Simulation summary

Cu3Sn in P63/mmc by PET-OMat-S (machine-learned potential) -> atomic volume 14.5 Å3/atom; vs experiment: Cu3Sn (Cmcm): volume 14.27 Å³/atom (293 K, diffraction)
MgCu2SnSe4 in P-42m by MACE-MPA-0 (machine-learned potential) -> bulk modulus 51 GPa